Computed values

HLE17 run on CsCaAt3 (space group P63/mmc) finished: mean electron mass = 1.07 electron masses
PET-OMat-S (machine-learned potential) run on tetragonal AlCuBe2Te4 (space group I-42m) finished: volume = 25.3 Å³ per atom
HSE06 run on monoclinic Zn2Mg2Se3S (space group C2) (remark: doubtful: it includes the strain energy of another functional's geometry) finished: energy of mixing from MgZnSe2 and MgZnS2 in the I-42d structure = 4.140 meV/atom
PET-OMat-S (machine-learned potential) run on cubic Rb2CsAs (space group Fm-3m) finished: longitudinal speed of sound in a polycrystal = 2.245 km/s, transverse speed of sound in a polycrystal = 1.184 km/s, elastic Debye temperature = 113.9 K
mBEEF run on cubic AlPtTa (space group F-43m), -1.2% uniaxial strain along [110] finished: volume = 17.7 Å³ per atom
HISS run on tetragonal BiRh2Nb2Sb (space group P-4m2) finished: volume = 20.1 Å³ per atom
HSEsol run on YLuTa2O8 (space group C2) finished: computed smallest direct gap = 5.771 eV
HSEsol+SOC run on Sc3ZrAs2 (space group P-4m2) finished: computed band gap = 0.00 eV
BEEF-vdW run on cubic Ni4AgNb (space group F-43m) finished: volume = 13.0 Å³ per atom
HSE06 run on orthorhombic Cu2NiAg (space group Pmm2) (remark: doubtful: it includes the strain energy of another functional's geometry) finished: energy of formation = 0.17 eV per atom
PBEsol run on ε-TiO finished: resistivity times mean free path, ρλ (along c) = 49.45 10⁻¹⁶ Ω m²
PBEsol run on orthorhombic CoCaOS (space group Cmc21), +1.5% shear strain between [010] and [100] finished: highest zone-centre vibration of the computed cell = 602.5 cm⁻¹, largest spin moment on one atom = 1.815 μB, energy relative to the unstrained cell = 0.405 meV/atom, shear stress = 0.555 GPa [experimental value: unstrained CoCaOS (P63mc): ordered moment = 2.72 μB (for Co, 8 K, neutron powder diffraction)]
LDA run on hexagonal Ga2InSb3 (space group P63mc) finished: volume = 29.5 Å³ per atom
SevenNet-0 (machine-learned potential) run on Fe3Ge (space group Pm-3m), -3% uniaxial strain along [111] finished: energy relative to the unstrained cell = 6.794 meV/atom, uniaxial stress, positive in tension = -6.157 GPa
MACE-MPA-0 (machine-learned potential) run on orthorhombic NiMnCo2B2 (space group Fmm2) finished: shear modulus (Hill average) = 111.6 GPa, Young's modulus (Hill average) = 281.3 GPa, Poisson's ratio (Hill average) = 0.260, longitudinal speed of sound in a polycrystal = 6.600 km/s, transverse speed of sound in a polycrystal = 3.759 km/s, elastic Debye temperature = 601.0 K
PBEsol run on tetragonal Ge5SSe3Te (space group I4mm) (remark: doubtful: the gap is so narrow that the bands may be crossed or inverted) finished: computed band gap = 0.09 eV
rVV10 run on AlGa3Se4F4 (space group P3m1), on the lattice of AlGa3S4F4 (remark: without LO-TO splitting) finished: top optical phonon = 780 cm⁻¹
PBEsol+D3(BJ) run on tetragonal CuSrAsF (space group P4/nmm) (remark: doubtful: it includes the strain energy of another functional's geometry) finished: energy of formation = -1.78 eV per atom
r2SCAN run on tetragonal ZrHf3Ge4Sb4 (space group I4mm), at 4 GPa finished: density of states within about 0.4 eV of the Fermi level = 0.308 states/eV per atom
r²SCAN0 run on monoclinic ZrTe2S6 (space group C2/m), -2% biaxial strain in the (001) plane finished: computed smallest direct gap = 2.163 eV
TASK run on elpasolite-type AlNaCs2F6, +2% biaxial strain in the (001) plane finished: computed band gap = 10.58 eV
LDA run on monoclinic Al2InScN4 (space group C2/m) (remark: doubtful: it includes the strain energy of another functional's geometry) finished: energy of formation = -1.25 eV per atom
HSE06 run on tetragonal MnS (space group I-4m2) finished: energy of formation = -1.21 eV per atom [experimental value: MnS (amorphous): formation enthalpy = -213.8 kJ/mol (298 K, pink form)]
PBEsol+DMFT run on FeAl2 (space group Fddd) finished: largest lasting moment of a d shell in the paramagnet = 0.090 μB, largest instantaneous moment of a d shell = 1.675 μB